| Formula | Symmetry | Case | observed | Functional | Remark | Result |
|---|---|---|---|---|---|---|
| rhombohedral AuAlTe2 | R-3m, No. 166 | - | - | GGA-PBE | - | a 4.115 Å; c-axis length 20.12 Å; mass per unit volume 8.087 g/cm³; ⟨d_NN⟩ 2.889 Å |
| monoclinic HfZrSe4 | C2/m, No. 12 | under biaxial strain of +1.5% in the (100) plane | - | LDA (VWN) | doubtful: the gap is so narrow that the bands may be crossed or inverted | computed band gap E_g 0.09 eV |
| tetragonal CaCo9Cd2 | P4/mbm, No. 127 | - | - | GGA-PBE | - | formation enthalpy 0.10 eV/atom |
| monoclinic Nb3WO8 | C2/m, No. 12 | under biaxial strain of -1.5% in the (001) plane | - | GGA-PBEsol | - | computed band gap E_g 0.00 eV |
| α-Sn | Fd-3m | - | volume 34.19 Å³/atom (diffraction) | DFT-LDA | - | volume 33.0 Å3/atom |
| cubic SrNbO3 | - | - | - | GGA-PBEsol | - | Voigt–Reuss–Hill shear modulus 89.22 GPa; VRH Young's modulus 231.4 GPa; C11 385.3 GPa; C12 91.73 GPa; C44 63.18 GPa; Poisson's ratio ν_H in the Hill approximation 0.297 |
| tetragonal Hf2CN | P4/mmm, No. 123 | under biaxial strain of +2% in the (100) plane | - | r²SCAN | - | computed band gap E_g 0.00 eV |
| trigonal Ga2NP | P3m1, No. 156 | in the unit cell of Al2NP | - | GGA-PBE | without LO-TO splitting | highest Γ-point phonon frequency 574 cm⁻¹ |
| A15 V3Si | - | - | a = 4.723 Å (A15, with 0.4% Fe, Mn), density 5.69 g/cm³ (Cr3Si type) | r²SCAN | - | a 4.678 Å; mass per unit volume 5.870 g/cm³; ⟨d_NN⟩ 2.408 Å |
| trigonal NbSiC2 | P3m1, No. 156 | - | - | PET-OMat-S (machine-learned potential) | - | lowest zone-centre optic mode frequency (negative when imaginary) 43.51 cm⁻¹ |
| hexagonal ScIn2AlO6 | P-6m2, No. 187 | in the unit cell of ScGa2AlO6 | - | HSE | - | computed lowest direct bandgap 5.127 eV |
| CuPt-type PtAg | - | - | - | r²SCAN | doubtful: two programs disagree under PBEsol | c-axis length 14.22 Å |
| orthorhombic NbAl | Cmmm, No. 65 | - | - | GGA-PBEsol | doubtful | avg. Fermi velocity v_F 5.405 10⁵ m/s |
| monoclinic ScSbSTe2 | Pm, No. 6 | - | - | GGA-PBEsol | - | volume 28.1 Å3/atom |
| orthorhombic PtPd5Si3 | Amm2, No. 38 | - | - | GGA-PBEsol | - | volume 14.0 Å3/atom |
| ZrTi2N3 | P-3m1 | - | - | GGA-PBE | - | computed band gap E_g 0.00 eV |
| monoclinic HfPtS4 | P2/m, No. 10 | - | - | r²SCAN+rVV10 | - | volume 20.6 Å3/atom |
| HfZrTi2O8 | C2/m | -2.25% uniaxial strain along [001] | - | GGA-PBE | - | longest Hf bond length in the first coordination shell 2.103 Å; average lateral strain 0.802 % |
| monoclinic FePtPdNi | P2/m, No. 10 | - | - | GGA-PBE | - | formation enthalpy -0.12 eV/atom |
| tetragonal ThPt2Ge2 | I4/mmm, No. 139 | - | - | PET-OMat-S (machine-learned potential) | without LO-TO splitting | highest Γ-point phonon frequency 249 cm⁻¹ |
| PtSSe | - | nanosheet, +2% in-plane biaxial strain | - | GGA-PBEsol | - | ⟨d_NN⟩ 2.444 Å; distance between the outermost atomic planes 2.442 Å; shortest Pt nearest-neighbour distance 2.423 Å; longest Pt bond length in the first coordination shell 2.486 Å |
| rock salt ZrO | - | - | volume 12.33 Å³/atom (diffraction) | GGA-PBE | - | volume 12.2 Å3/atom |
| cubic Ti6Ni7Ga16 | Fm-3m, No. 225 | - | - | GGA-PBEsol | - | average DOS within approximately ±0.4 eV of the Fermi level 0.435 states/eV per atom |
| monoclinic In4AsSb2P | Pm, No. 6 | - | - | GGA-PBEsol | doubtful: it includes the strain energy of another functional's geometry | formation enthalpy -0.11 eV/atom |
| tetragonal Ti2HfCN2 | I4mm, No. 107 | - | - | PET-MAD-S 1.6 (machine-learned potential) | - | formation enthalpy -1.71 eV/atom |
| trigonal In2ScAlN4 | P3m1, No. 156 | - | - | PET-MAD-S 1.6 (machine-learned potential) | - | volume 14.0 Å3/atom |
| W2MoO9 | Cmmm | +2.4% uniaxial strain along [010] | - | PET-OMAD-S (machine-learned potential) | - | ΔE vs. the undeformed cell 8.847 meV/atom; tension-positive uniaxial stress 7.855 GPa |
| tetragonal GaAlP2 | P-4m2, No. 115 | (100) plane strained biaxially by -2.4%, remaining dimensions unchanged | - | r²SCAN+D3(BJ) | - | direction-averaged hole mass m_h (harmonic mean) 0.304 m_0 |
| TaSnS2Se2 | P3m1 | -0.8% biaxial strain in the (0001) plane | - | optB88-vdW | - | volume 23.0 Å3/atom |
| trigonal Au2Cu2In | P3m1, No. 156 | - | - | GGA-PBE | doubtful: it includes the strain energy of another functional's geometry | formation enthalpy 0.11 eV/atom |
| rhombohedral Ge3Si3N8 | R3, No. 146 | - | - | DFT-LDA | - | computed band gap E_g 3.56 eV |
| orthorhombic MgZn2O3 | Imm2, No. 44 | ε_[001] = -2.4%, uniaxial | - | GGA-PBEsol | - | ΔE vs. the undeformed cell 1.112 meV/atom; tension-positive uniaxial stress -1.134 GPa |